DFT results

| formula | space group | case | theory | remark | calculated direct band gap [eV] | experimental value |
|---|---|---|---|---|---|---|
| ordered CdS₀.₅Te₀.₅ | P3m1 | biaxial ε_∥ = +4.5%, (0001) plane | PBEsol | - | 0.173 | - |
| ordered GaTe₀.₅Se₀.₅ | P6̄m2 | uniaxial strain ε = +1% along [112̄0] | PBEsol+D3(BJ) | doubtful: the gap is so narrow that the bands may be crossed or inverted | 0.045 | GaTe0.5Se0.5 (alloy, monoclinic, C2/m): band gap = 1.8 eV (nanostructure, photoluminescence) |
| wurtzite boron phosphide | - | - | GFN1-xTB (tight binding) | - | 2.621 | BP (F-43m): smallest direct gap = 4.25 eV (film, photo- and electroreflectance) |
| InBAl₂N₄ | P4̄2m | - | PBE | - | 1.976 | - |
| Ga4TeSeS2 | P3m1 | - | GW (G₀W₀@PBE) | - | 1.333 | - |
| Janus SnSSe | - | - | GW (G₀W₀@PBE) | - | 1.898 | - |
| AlGa₅N₆ | R3 | biaxial ε_∥ = -1.6%, (0001) plane | r2SCAN | - | 2.780 | - |
| In2GaAlO6 | P-6m2 | - | PBE+D3(BJ) | - | 2.138 | - |
| GaAgSeTe | Cc | biaxial ε_∥ = -1.2%, (001) plane | PBEsol | - | 0.249 | - |
| Hf2ZrTiO8 | I-42m | - | r2SCAN0 | - | 6.212 | - |
| lanthanum scandate (LaScO₃) | P3m1 | at p = 16 GPa | mBJ | - | 4.947 | LaScO3 (Pnma) at ambient pressure: band gap = 6.0 eV (onset of optical conductivity) |
| ordered W₀.₅Mo₀.₅S₂ | P3̄m1 | biaxial ε_∥ = -1%, (0001) plane | PBE0@PBE | - | 3.049 | unstrained W0.5Mo0.5S2 (alloy, P63/mmc): smallest direct gap = 1.86 eV (300 K, A exciton transition energy, exciton binding not added) |
| Ru₄Ge₃C | R3 | - | HSE06 | doubtful: the step to a band edge, which was taken from another method's bands, may not hold here | 0.690 | - |
| GeSi2N4 | P21/m | +4.5% shear strain between [010] and [100] | PBE0@PBE | - | 5.874 | - |
| ordered LiTa₀.₅Nb₀.₅O₃ | R3 | biaxial ε_∥ = +2.25%, (0001) plane | HSE06@PBE | - | 5.405 | - |
| ordered Sc₀.₅Ga₀.₅N | P3m1 | - | HSEsol | - | 3.418 | - |
| tetragonal BTO | - | biaxial ε_∥ = +1.5%, (001) plane | PBE | - | 2.200 | unstrained BaTiO3 (tetragonal, P4mm): smallest direct gap = 3.13 eV (single crystal, 298 K, from k^2 extrapolation, optical absorption edge) |
| AlBP₂ | Amm2 | - | HSE06@PBE | - | 1.543 | - |
| ordered Hf₀.₂₅Ti₀.₇₅O₂ | P2 | - | HSEsol | - | 4.165 | - |
| GeCSi₂O₈ | P3 | - | PBEsol+D3(BJ) | - | 4.057 | - |
| orthorhombic lanthanum yttrium oxide | - | - | r2SCAN0 | - | 7.487 | - |
| ordered Sn₀.₅Ge₀.₅O₂ | Pmn2₁ | uniaxial strain ε = +1% along [100] | mBJ | - | 2.679 | - |
| InAlSb2 | R3m | -3% uniaxial strain along [0001] | HSE06@PBE | - | 0.847 | - |
| ordered Zr₀.₂₅Hf₀.₂₅Ti₀.₅O₂ | P1̄ | biaxial ε_∥ = +2%, (001) plane | PBE | - | 2.199 | - |
| aluminium arsenate (AlAsO₄) | P4̄2₁m | - | HSE06 | - | 3.612 | - |
| ordered Mg₀.₇₅Zn₀.₂₅O | Cmmm | biaxial ε_∥ = +1.2%, (001) plane | HSE06+D3(BJ)-ATM | - | 5.173 | - |
| wolframite-type magnesium tungsten oxide | P2/c | under biaxial strain of +1.6% in the (100) plane, other dimensions fixed | PBE0@PBE | - | 5.854 | unstrained MgWO4 (wolframite, monoclinic, P2/c): band gap = 4.06 eV |
| rock-salt scandium mononitride | Fm3̄m | - | HSE06 | - | 2.028 | smallest direct gap = 2.1 eV (rock-salt) |
| chalcopyrite magnesium silicon phosphide | - | under biaxial strain of +3% in the (001) plane, other dimensions fixed | mBJ | - | 2.155 | unstrained MgSiP2 (chalcopyrite, I-42d): band gap = 2.34 eV (UV-vis-NIR transmittance) |
| ordered Sn₀.₇₅Si₀.₂₅O₂ | C2/m | - | HSE06@PBE | - | 3.210 | - |
| TiMg₄N₄ | P4̄3m | using the Mg₄ZrN₄ cell parameters | PBE | - | 2.428 | - |
| MgAl2SnO6 | R32 | at 12 GPa | HSE06@PBE | - | 3.489 | - |